First-principles data

GaInSe₂Te (space group Cm) by optB88-vdW → volume 27.3 Å^3/atom
ordered Hf₀.₅Ti₀.₅O₂ (space group R3̄m), under 15 GPa pressure by PBEsol → me* 0.86 m₀
AlGa₃In₂N₆ (space group Cm) by LDA → theoretical band gap Eg 1.20 eV
Cd₂S₃SeZn₂ (space group P3m1) by Stillinger-Weber (force field) → lowest zone-center optical phonon frequency (negative if imaginary) 56.12 1/cm
InP₂Ti (space group P4/mmm) by LDA (remark: without LO-TO splitting) → highest-frequency Γ mode without LO–TO splitting 324 1/cm
ordered Sn₀.₅Ge₀.₅O₂ (space group I4₁md), -1.5% biaxial strain parallel to (001) by rigid-ion Morse (force field) → energy difference ΔE with respect to the unstrained lattice 6.958 meV/atom, mean in-plane normal stress in the tension-positive convention -7.150 GPa
ordered ZrSe₀.₇₅S₀.₂₅ (space group Pm3̄m) by PET-OMat-S (machine-learned potential) → lowest zone-center optical phonon frequency (negative if imaginary) -168.5 1/cm
Ag₂NbO₆Ta (space group R3̄) by MACE-MPA-0+D3(BJ) (machine-learned potential) → volume 12.3 Å^3/atom
zinc-blende BeSe, +1.5% [110]/[001] shear strain by AM05 → theoretical lowest direct bandgap 4.268 eV [expt.: unstrained BeSe (zincblende, F-43m): smallest direct gap = 5.5 eV (direct gap at zone centre)]
La2NbVO8 (space group I-4) by SevenNet-0 (machine-learned potential) → shear modulus (VRH average) 33.79 GPa, Young's modulus E in the Hill approximation 92.14 GPa, elastic modulus C11 169.0 GPa, elastic modulus C12 109.9 GPa, elastic modulus C13 79.41 GPa, elastic modulus C33 146.0 GPa
Cu₆GaPb (space group Pmm2) by PBEsol → formation energy per atom 0.06 eV atom⁻¹
alpha-MnNaO₂ by revPBE+U (remark: not the ground state) → net spin moment 1.00 Bohr magnetons per atom
ScBP2 (space group P-3m1), at 5 GPa by PBEsol → D(E) averaged from about 0.2 eV below to about 0.2 eV above EF 0.274 states/eV per atom
C₄GeSi₄Sn (space group Imm2), -3% biaxial strain parallel to (001) by PBEsol → mean in-plane normal stress in the tension-positive convention -9.440 GPa
InGa2AlO6 (space group R3), -1% biaxial strain in the (0001) plane by WC → energy difference ΔE with respect to the unstrained lattice 2.937 meV/atom, mean in-plane normal stress in the tension-positive convention -4.648 GPa
LiGa2 (space group P6/mmm) by PBE → volume 17.5 Å^3/atom
Cr₂N₃Ta₄ (space group C2/m) by LDA (VWN) → net spin moment 0.10 Bohr magnetons per atom
GeN₄Si₂ (space group Imma), +0.8% biaxial strain parallel to (001) by GFN1-xTB (tight binding) → volume 9.5 Å^3/atom
Mn (space group Fm-3m) by r2SCAN+rVV10 (remark: doubtful) → bulk elastic modulus 315 GPa [expt.: Mn (I-43m): bulk modulus = 131 GPa (powder, X-ray diffraction in a diamond anvil cell to 42 GPa)]
RbCSeF3 (space group P21/c) by PBEsol → Debye temperature from elastic constants 134.9 K
ordered MgTe₀.₂₅Se₀.₇₅ (space group R3m), -3% biaxial strain parallel to (0001) by PBE → unit-cell parameter a 4.197 Å, length of lattice vector c 43.46 Å, density ρ 3.471 g/cc, mean NN distance 2.601 Å, minimum distance from Se to its nearest neighbors 2.584 Å, longest center-to-vertex distance in the Se coordination polyhedron 2.590 Å
ordered Ge₀.₇₅Sn₀.₂₅Te (space group P4/mmm) by r2SCAN → formation energy per atom -0.04 eV atom⁻¹
In₃Li₂PbSn₂ (space group Pmmm) by PET-MAD-S 1.6 (machine-learned potential) → formation energy per atom -0.15 eV atom⁻¹
InAl5N6 (space group P3m1) by r2SCAN → theoretical lowest direct bandgap 1.867 eV